DFT results

We ran LDA on cubic MoTiV2 (space group Fm-3m) and found that its elastic constant C44 is 22.81 GPa, its Poisson's ratio (Hill average) is 0.413, its longitudinal speed of sound in a polycrystal is 5.866 km/s, its transverse speed of sound in a polycrystal is 2.254 km/s and its elastic Debye temperature is 317.2 K.
When Pt3Se2 (space group R32) is calculated with PBEsol, the volume is 18.5 Å³ per atom.
When monoclinic MgMn3SeTe3 (space group C2) is calculated with PBEsol, the transverse speed of sound in a polycrystal is 1.488 km/s and the elastic Debye temperature is 164.3 K.
We ran HSE06+BSE on tetragonal HfO8Si2Zr (space group I-4) (+1.2% isotropic strain within the (001) plane) and found that its binding energy of the lowest direct exciton is 0.926 eV, its energy of the lowest bright exciton is 5.246 eV and its refractive index at 589 nm with excitons is 2.095.
We ran r²SCAN on rhombohedral C3Nb3Zr (space group R3m) (at 3 GPa) and found that its lattice constant a is 3.164 Å, its lattice constant c is 31.11 Å, its density is 7.500 g/cm³, its mean distance to the nearest neighbour is 2.214 Å, its shortest distance from Zr to its first shell of neighbours is 2.269 Å and its longest distance from Zr to its first shell of neighbours is 2.269 Å.
When tetragonal NbSn2Ta2 (space group P4/mbm) is calculated with HSE06, the computed band gap is 0.00 eV.
We ran vdW-DF3-opt2 on trigonal CaCu2ScSi2 (space group P-3m1) (cell parameters taken from CaScCu2Ga2) and found that its density of states within about 0.2 eV of the Fermi level is 0.352 states/eV per atom.
We ran HISS on Nb4RuMo3 (space group P4/mmm) and found that its density of states within about 0.2 eV of the Fermi level is 0.401 states/eV per atom.
In experiments on unstrained Se (trigonal, P3121), the highest zone-centre phonon is 233 cm⁻¹ (vibrational spectroscopy). We ran MACE-MPA-0+D3(BJ) (machine-learned potential) on t-selenium (uniaxially strained by +0.75% along [1-100]) (remark: without LO-TO splitting) and found that its top optical phonon is 206 cm⁻¹.
When tetragonal BIn3N2P2 (space group P-4m2) (biaxially strained by +1.5% in the (001) plane, cell otherwise fixed) is calculated with PBEsol, the computed band gap is 0.00 eV.
When orthorhombic S2TeY2 (space group Immm) is calculated with HSE06, the energy of formation is -2.13 eV per atom.
We ran LDA on trigonal Se3TeW2 (space group P3m1) (+1.5% isotropic strain within the (0001) plane) and found that its energy relative to the unstrained cell is 6.146 meV/atom and its mean in-plane stress, positive in tension is 3.168 GPa.
We ran r²SCAN on Cr2InB2 (space group Cmmm) (+4.5% uniaxial strain along [010]) and found that its density of states within about 0.2 eV of the Fermi level is 0.698 states/eV per atom, its energy relative to the unstrained cell is 11.25 meV/atom and its uniaxial stress, positive in tension is 7.217 GPa.
Experimentally, BeTe (F-43m) has a band gap of 2.8 eV (indirect). We ran PBE0 on BeTe (space group P42/mnm) and found that its computed band gap is 3.36 eV.
When cubic IrSiTa (space group F-43m) is calculated with r²SCAN, the hole mass (harmonic mean over directions) is 0.675 m_e.
We ran LDA on cubic Cu4RhSc (space group F-43m) (cell parameters taken from TiRhCu4) and found that its density of states within about 0.2 eV of the Fermi level is 0.634 states/eV per atom.